First-principles data

Crystal	Space group	System	Theory	Remark	Result	measured
boron thiophosphate(100) surface	I-4, no. 82	7.9 Å thick film	PBE0@PBE	-	valence band maximum below the vacuum level 6.50 eV	-
Hf<sub>2</sub>ZrS<sub>5</sub>Se	Cm, no. 8	-	PBE+D3(BJ)	doubtful	electron band mass 0.54 m_0	-
La2PtAlSi2	Imm2	(100) surface, 4.3 Å film	PBE	-	E<sub>vac</sub> − E<sub>F</sub> 2.83 eV	-
As2Te3	-	sheet	PBEsol	-	electron affinity 3.74 eV	-
Zr<sub>5</sub>CN<sub>4</sub>	R-3m, no. 166	-	LAK	doubtful: it includes the strain energy of another functional's geometry	E<sub>form</sub> -1.66 eV per atom	-
Ti-Nb-Co compound TiNbCo<sub>4</sub>	F-43m, no. 216	Al<sub>Co</sub> defect, substituted fraction x = 1/16	PBE	-	near-Fermi-level density of states (DOS, window half-width ≈ 0.4 eV) 1.462 states/eV per atom; degree of spin polarisation around E<sub>F</sub> -3.20 %; highest spin moment of any atom 0.155 Bohr magnetons	-
ordered PtCd<sub>0.5</sub>Zn<sub>0.5</sub>	P4/mmm, no. 123	-	PET-OMat-S (machine-learned potential)	-	volume 16.1 A^3/atom	volume = 15.22 Å³/atom (diffraction)
WGeSi	I4mm, no. 107	-	r²SCAN+SOC	-	near-Fermi-level density of states (DOS, window half-width ≈ 0.2 eV) 0.107 states/eV per atom	-
scandium monoselenide	-	(110)-oriented film, thickness ≈ 12 Å, P substituted for the outermost Se	PBEsol	-	E<sub>vac</sub> − E<sub>F</sub> 3.61 eV	-
phenacite-type germanium nitride(0001) surface	-	6.2 Å thick film	PBE+D3	-	valence band maximum below the vacuum level 6.22 eV	-
Nb2CN	Imm2	-	PET-OMat-S (machine-learned potential)	-	volume 11.4 A^3/atom	-
Al<sub>4</sub>N<sub>3</sub>F<sub>3</sub>	C2, no. 5	-	PBEsol	doubtful: it includes the strain energy of another functional's geometry	E<sub>form</sub> -2.01 eV per atom	-
In<sub>2</sub>AlSb<sub>2</sub>As(100) surface	Imm2, no. 44	8.8 Å thick film	PET-OMat-S (machine-learned potential)	-	surface energy per unit area 0.40 J/m^2	-
ordered LuSe<sub>0.25</sub>S<sub>0.75</sub>	Pm-3m, no. 221	-	PBEsol+D3(BJ)	doubtful: it includes the strain energy of another functional's geometry	mixing energy relative to LuS and LuSe in the Fm-3m structure 23.21 meV per atom	-
Al3InN4	Pm-3m	neutral N vacancy (next to 6 Al), 32-atom cell	revPBE+D3(BJ)	doubtful: the moment doesn't fit the electron count, so bands are partly filled on this k-mesh	total magnetization of the cell 0.750 Bohr magnetons; highest spin moment of any atom 0.105 Bohr magnetons	-
orthorhombic calcium chloride(010) surface	Pnnm, no. 58	13.0 Å thick film	PBEsol	-	valence band maximum below the vacuum level 7.78 eV	-
B4P3N	P63mc	-	GFN1-xTB (tight binding)	-	electron band mass 0.97 m_0	-
Bi<sub>2</sub>PCl<sub>2</sub>I	Pmn2<sub>1</sub>, no. 31	-	HSE06	-	computed E<sub>g</sub>^dir 1.610 eV	-
InGaAl2P4	Cm	(010) surface, 9.8 Å film	LAK	-	electron affinity 4.26 eV	-
ordered NbW<sub>0.5</sub>Mo<sub>1.5</sub>(010) surface	Cmm2, no. 35	9.0 Å thick film	AM05	-	E<sub>vac</sub> − E<sub>F</sub> 4.50 eV	-
Nb<sub>5</sub>W<sub>3</sub>Se<sub>8</sub>S<sub>8</sub>	P1, no. 1	-	PBE+D3(BJ)	-	mixing energy relative to WSeS and NbSeS in the C2/m structure 9.851 meV per atom	-
ordered Ga<sub>0.5</sub>Al<sub>0.5</sub>N	Pmc2<sub>1</sub>, no. 26	Hg<sub>Ga</sub> defect, substituted fraction x = 1/8	PBEsol	-	substitution energy 5.17 eV	-
alpha-tin monoxide	-	nanosheet, 2 ML	r²SCAN+rVV10	-	computed band gap 1.14 eV	SnO (P4/nmm): optical gap = 4.2 eV (nanostructure, 1 layer, electron energy-loss onset)
Nb<sub>2</sub>CO	P-62m, no. 189	Hf<sub>Nb</sub> defect (next to 3 C and 3 O), doped with 5.56% hafnium	LDA	-	near-Fermi-level density of states (DOS, window half-width ≈ 0.4 eV) 0.170 states/eV per atom	-